First-principles data

Compound  Symmetry  System  Functional  Remark  Result  experimental value
Fe2Co3Ni  Cm, No. 8  (100) plane strained biaxially by +2.25%  DFT-PBE  doubtful  strain energy Es 10.17 meV/atom  -
ordered Ga0.5Al0.5  P-3m1, No. 164  (0001) plane strained biaxially by +1.2%  PET-MAD-S 1.6 (machine-learned potential)  -  atomic volume 16.8 A^3/atom  -
RbKHgO2  I4mm, No. 107  +2.4% strain applied along the [001] axis  PET-OMAD-S+D3(BJ) (machine-learned potential)  -  strain energy Es 2.421 meV/atom; σ (uniaxial, tension positive) 1.417 GPa  -
SiH  P-3m1, No. 164  -  DFT (LDA)  -  atomic volume 14.9 A^3/atom  volume = 17.15 Å³/atom (diffraction)
In2GaAlO6  R3, No. 146  -  HSE06@PBE  -  theoretical smallest direct gap 3.933 eV  -
SnS  -  sheet  TPSS  doubtful: the k-points may have missed a band edge, or a crossing of bands  EA 2.97 eV  -
ordered Ge0.5Sn0.5O2  Cmmm, No. 65  -  DFT-r2SCAN  -  bulk modulus B0 230 GPa  -
L11 PtPd  R-3m, No. 166  -  DFT-r2SCAN  -  density of states within about 0.2 eV of the Fermi energy 1.800 states/eV per atom; average Fermi velocity 3.464 10⁵ m/s  -